Calculated properties

- La2GaFeO6 (R-3): PET-OMat-S (machine-learned potential) (remark: not the ground state) volume 12.3 Å³/atom
- Co2Ga2Ge (P-3m1): HSE12 density of states within about 0.2 eV of the Fermi level 0.375 states/eV per atom
- Al9NbTi2 (P-3m1): r²SCAN density 3.846 g/cm³, mean distance to the nearest neighbour 2.780 Å, lattice constant a 5.603 Å, lattice constant c 6.852 Å, mean distance from Ti to its 12 nearest neighbours 2.796 Å, mean distance from Nb to its 12 nearest neighbours 2.808 Å
- In2Si (I4/mcm), on the lattice of In2Al: r2SCAN+D3(BJ)-ATM density of states within about 0.2 eV of the Fermi level 0.386 states/eV per atom
- O2S2Sb4SeTe (Cm), -2% uniaxial strain along [010]: PET-OMat-S+D3(BJ) (machine-learned potential) lowest optical phonon at the zone centre (negative if imaginary) 43.72 cm⁻¹
- At2BaH2MgO2 (Cm): LDA formation energy -1.80 eV/atom
- CuIn4Rh (I422): r²SCAN bulk modulus 88 GPa
- Mo2Ta2V (R-3m): r²SCAN density of states within about 0.2 eV of the Fermi level 0.846 states/eV per atom
- CoNiPt2 (P2/m), +1.2% biaxial strain in the (001) plane: r²SCAN density of states within about 0.2 eV of the Fermi level 0.553 states/eV per atom, mean Fermi velocity 4.829 10⁵ m/s, spin polarisation near the Fermi level -38.59 %, largest spin moment on one atom 2.121 μB, energy relative to the unstrained cell 5.068 meV/atom, mean in-plane stress, positive in tension 4.997 GPa
- PdY (Cmcm): r²SCAN density 7.275 g/cm³, mean distance to the nearest neighbour 2.912 Å, lattice constant a 3.711 Å, lattice constant b 10.51 Å, lattice constant c 4.571 Å, mean distance from the Pd site to its 2 nearest neighbours 2.907 Å
- Ge3Pb2Si (Cm): SOGGA formation energy 0.25 eV/atom
- GaRhTiZn (I-4m2): HSE06 computed smallest direct gap 1.403 eV
- Ga3Ru2Y (P6/mmm): PET-MAD-S 1.6 (machine-learned potential) lowest optical phonon at the zone centre (negative if imaginary) 101.5 cm⁻¹
- Hf2PbSe8Zr (P3m1): r2SCAN+D3(BJ) lowest optical phonon at the zone centre (negative if imaginary) 12.96 cm⁻¹
- GeLaO6Ta (P-31c): PBEsol lowest optical phonon at the zone centre (negative if imaginary) 75.93 cm⁻¹, mean electronic relative permittivity 4.440, long-wavelength refractive index (mean over directions) 2.107, birefringence (extraordinary less ordinary index) -0.142
- CrTaW2 (Imm2): HSEsol volume 14.9 Å³/atom
- MgNb2O5 (Cmcm), on the lattice of MgTi2O5: HSE06 computed smallest direct gap 1.278 eV
- F6LiPtRb (P312): HSE06 formation energy -2.26 eV/atom
- GeSn (P3m1), at 4.5 GPa: HSE06 volume 27.0 Å³/atom
- CaO4Zn3 (R-3m): LMBJ (remark: doubtful) hole mass (harmonic mean over directions) 1.173 m_e
- LaPt4Zn (P-6m2): HSE06 (remark: doubtful: it includes the strain energy of another functional's geometry) formation energy -0.91 eV/atom
- O2Pb (C2/m), +1% uniaxial strain along [010]: HSE06 volume 14.7 Å³/atom [lab value: unstrained O2Pb (P42/mnm): volume 13.87 Å³/atom (diffraction)]
- BaCa2MgO (P4/mmm): MACE-MPA-0 (machine-learned potential) (remark: without LO-TO splitting) highest zone-center phonon 201 cm-1
- HfMg3N6TiZr (C2): PBEsol mean electronic relative permittivity 9.605, long-wavelength refractive index (mean over directions) 3.099